Calculated properties

compound, space group, case, experimental value, theory, remark, result
Fe5BSi2, "I4/mcm, no. 140", -, -, PBEsol, -, DOS near E_F (about ±0.4 eV) 0.928 states/eV per atom; spin polarisation in the vicinity of the Fermi level -32.50 %; G_VRH 121.0 GPa; VRH Young's modulus 305.0 GPa; elastic stiffness constant C11 419.7 GPa; elastic stiffness constant C12 136.1 GPa
Ta2WMo6, "C2/m, no. 12", uniaxial strain ε = -2% along [001], -, r2SCAN, -, "DOS near E_F (about ±0.2 eV) 0.471 states/eV per atom; elastic strain energy 6.527 meV atom⁻¹; σ (uniaxial, tension positive) -6.368 GPa"
CaLaPt2Ni6B2, "P6/mmm, no. 191", -, -, WC, -, DOS near E_F (about ±0.4 eV) 0.459 states/eV per atom
Hf2TiS2Se4, P3m1, -, -, r2SCAN+D3(BJ), -, lattice parameter a 3.646 angstrom; lattice parameter c 18.13 angstrom; calculated density 6.246 g/cc; average nearest-neighbour interatomic distance 2.586 angstrom
Ba2SrWO6, C2/m, -, -, SG4, -, calculated min. direct gap 3.053 eV
MgZrPd2, Cmmm, -, -, r2SCAN-L, doubtful: it includes the strain energy of another functional's geometry, energy relative to the P4/mmm ordering 10.16 meV atom⁻¹
TaMoS2Se2, -, "2D sheet, +4% uniaxial strain along the shortest lattice vector", -, LDA, doubtful, vacuum work function 6.1 eV
thortveitite-type In2Ge2O7, -, -, volume 12.54 Å³/atom (diffraction), vdW-DF-cx, -, mean atomic volume 13 Å^3/atom
TlCoF6, "R-3, no. 148", -, -, LDA, -, magnetization M 0.5 μB/atom
Ag2ZrCl6, "R-3, no. 148", -, -, LDA, doubtful: it includes the strain energy of another functional's geometry, ΔH_f -1.3 eV atom⁻¹
BaMgNi5P2, "P4/mmm, no. 123", uniaxial strain ε = +1% along [110], -, rSCAN, -, DOS near E_F (about ±0.2 eV) 0.620 states/eV per atom
Fe3Ni5, "R-3m, no. 166", -, -, MEAM (force field), -, mean atomic volume 11 Å^3/atom
ReNi5Al, "P4/mmm, no. 123", -, -, PET-OMat-S (machine-learned potential), -, G_VRH 65.13 GPa; VRH Young's modulus 173.4 GPa; elastic stiffness constant C11 237.0 GPa; elastic stiffness constant C12 166.4 GPa; elastic stiffness constant C13 144.4 GPa; elastic stiffness constant C33 185.4 GPa
Y7Ir2Te2, "Imm2, no. 44", "(010) biaxial strain, ε = +1.5%", -, PBEsol, -, mean atomic volume 26 Å^3/atom
V2CrC6, P6/mmm, on the lattice of V2CrB6, -, r2SCAN+SOC, -, magnetization M 0.6 μB/atom
TaTi3Si4C8, "R3m, no. 160", -, -, TM, -, DOS near E_F (about ±0.4 eV) 0.173 states/eV per atom
MnSiN2, "P63/mmc, no. 194", -, MnSiN2 (Pna21): volume 10.89 Å³/atom (diffraction), SevenNet-l3i5 (machine-learned potential), not the ground state; doubtful: it relaxed to a cell whose proportions differ from the given one's by over 8%, mean atomic volume 11 Å^3/atom
Ba2HfO4, I4/mmm, -0.5% biaxial strain in the (110) plane, -, PBEsol, -, calculated E_g 3.4 eV
AuC2N3, "Cmcm, no. 63", -, -, GAM, -, CBM effective mass 0.33 mₑ
HfZrN2, "C2/m, no. 12", -, -, r2SCAN, -, mean atomic volume 12 Å^3/atom
HfSn2O6, P-31m, -, -, r2SCAN, -, calculated density 7.835 g/cc; average nearest-neighbour interatomic distance 2.074 angstrom; lattice parameter a 5.257 angstrom; lattice parameter c 4.534 angstrom; mean Hf-site bond distance (CN = 6) 2.103 angstrom
Ba2GaO4, "I4/mmm, no. 139", -, -, HSE06, without LO-TO splitting, maximum zone-center phonon frequency (no LO-TO splitting) 482 cm-1
MnGa4, "Im-3m, no. 229", under +1.5% shear between [110] and [001], -, SevenNet-l3i5 (machine-learned potential), not the ground state, elastic strain energy 0.547 meV atom⁻¹; shear stress σ_s 0.668 GPa
Ti2SiMoC4, C2/m, -, -, rMS-RPBEl, doubtful: it includes the strain energy of another functional's geometry, ΔH_f -0.2 eV atom⁻¹